- AuTe₂Cl in Cmcm: r2SCAN+D4 atomic volume 29.1 Å^3/atom [observed: volume 26.16 Å³/atom (diffraction)]
- Mn₂GeN₄ in Fd-3m: DFT-r2SCAN atomic volume 9.6 Å^3/atom
- Mn₂FeAsO₆ in R3: r2SCAN+U atomic volume 10.6 Å^3/atom
- ScIr₂Ga in Fm-3m: DFT-PBE atomic volume 15.3 Å^3/atom